With DFT-HSE06, we obtain for tin replacing magnesium in geikielite (MgTiO₃) (R3̄, #148) (on 1 of 8 sublattice sites) a computed max. energy gap near EF of 2.951 eV and a computed energy gap between occupied and unoccupied states of 2.245 eV. Experimentally, undoped MgTiO3 (R-3) has a band gap of 3.7 eV (298 K).
With DFT-HSE06, we obtain for β-BeO a computed max. energy gap near EF of 9.176 eV and a computed energy gap between occupied and unoccupied states of 9.176 eV. As measured, BeO (wurtzite, P63mc) has a band gap of 10.6 eV.